Simulation summary

ordered Mg0.375Zn0.625O in Pm, Pm configuration, 46% heteroatomic pairs by optB88-vdW -> calculated band gap 1.70 eV
wurtzite AlP, constrained to the GaP lattice by HSE06 hybrid DFT -> calculated band gap 2.71 eV [experiment: unstrained AlP (F-43m): band gap = 2.45 eV (300 K)]
MgZn3SSe3 in Pm, ε_biax = -2% in the (001) plane by DFT-LDA -> calculated band gap 1.54 eV
rutile TiO2 in P42/mnm, -0.5% biaxial strain in the (001) plane by PBE0 -> calculated band gap 4.09 eV [experiment: unstrained TiO2 (rutile, P42/mnm): band gap = 3.0 eV (direct)]
BeSiCTe, 2D sheet by PBE+D3(BJ) -> calculated band gap 0.19 eV
InGaO3 in R-3, under biaxial strain of +1.6% in the (0001) plane, other dimensions fixed by HSE06@PBE -> calculated band gap 2.97 eV [experiment: unstrained InGaO3 (β-Ga2O3 type, C2/m): band gap = 3.3 eV (approximate)]
ordered WSe0.5Te1.5 in P3m1, ε_biax = -2.4% in the (0001) plane by DFT-LDA -> calculated band gap 0.68 eV
SiAsCl in Ima2 by GW (G0W0 from PBE) -> calculated band gap 2.05 eV
half-Heusler ScPtSb by DFT-LDA -> calculated band gap 0.49 eV
ordered Mg0.5Zn0.5O in P3m1 by PBEsol+D3 -> calculated band gap 2.44 eV [experiment: Mg0.5Zn0.5O (alloy): band gap = 4.5 eV (film, metastable solid solution)]
Pb7S4Se3 in R-3m, R-3m configuration, 29% heteroatomic pairs by RPBE -> calculated band gap 0.66 eV
ordered In0.25Ga0.75 in P63/mmc by GGA-PBEsol -> calculated band gap 0.00 eV
ordered GaAs0.25Sb0.75 in Cm, under an applied pressure of 2 GPa by DFT-LDA -> calculated band gap 0.00 eV [experiment: GaAs0.25Sb0.75 (alloy, F-43m) at ambient pressure: band gap = 0.68 eV (polycrystal, 300 K, optical)]
Mo2IrCu in Pmm2, under an applied pressure of 6 GPa by DFT-LDA -> calculated band gap 0.00 eV
WMoSe4 in P-6m2, -3.6% biaxial strain in the (0001) plane by LDA (VWN) -> calculated band gap 0.80 eV [experiment: Mo0.5W0.5Se2 (monolayer, P63/mmc): optical gap = 1.65 eV (monolayer, 12 K, photoluminescence)]
WO2Cl2 in Pmc21, uniaxially strained by -1% along [100] by GGA-PBEsol -> calculated band gap 1.85 eV [experiment: unstrained WO2Cl2 (Cc): band gap = 2.8 eV (UV-vis diffuse reflectance)]
Pb2SnTiO6 in Amm2, ε_biax = +1% in the (001) plane by r2SCAN+rVV10 -> calculated band gap 2.69 eV
geikielite (MgTiO3) in R-3 by LAK -> calculated band gap 4.04 eV [experiment: band gap = 3.7 eV (298 K)]
Bi2Te2S, sheet by GLLB-SC -> calculated band gap 2.03 eV
LaCuNCl in R3m, at 3 GPa by HSEsol -> calculated band gap 3.18 eV
rocksalt CdS in Fm-3m by GW (G0W0 from PBE) -> calculated band gap 1.29 eV [experiment: CdS (P63mc): band gap = 2.53 eV (298 K)]
YFe3GaBi in P-6m2, -1.5% uniaxial strain along [1-100] by GGA-PBEsol -> calculated band gap 0.00 eV
GeSi2O6 in C2, sheared by +4.5% between the [100] and [010] axes by HSE06@PBE -> calculated band gap 6.46 eV
CuGaO2 in R3m, ε_biax = -1.2% in the (10-10) plane by DFT-LDA -> calculated band gap 0.00 eV [experiment: unstrained CuGaO2 (delafossite): optical gap = 3.6 eV (direct absorption edge)]
NiSbTe4 in P2/m, +0.8% biaxial strain in the (010) plane by SCAN -> calculated band gap 0.00 eV
NbWSSe3 in P3m1, ε_biax = -3% in the (0001) plane by r2SCAN+rVV10 -> calculated band gap 0.00 eV
WS2, 2D sheet, -0.5% in-plane biaxial strain by GLLB-SC -> calculated band gap 2.70 eV
ordered Sn0.5Si0.5O2 in Cmmm, uniaxially strained by -0.5% along [001] by GW (G0W0 from PBE) -> calculated band gap 3.72 eV
W3MoGeSi7 in Imm2, +2.4% biaxial strain in the (001) plane, other dimensions held by GGA-PBEsol -> calculated band gap 0.00 eV
GeSn5O6 in P4mm by HSE03 -> calculated band gap 0.54 eV
Hf3SiO8 in Immm, ε_biax = -2.25% in the (100) plane by HSE06@PBE -> calculated band gap 4.65 eV
Hf2Nb2CrN5 in I4/mmm, under biaxial strain of +2.4% in the (001) plane, other dimensions fixed by DFT-LDA -> calculated band gap 0.00 eV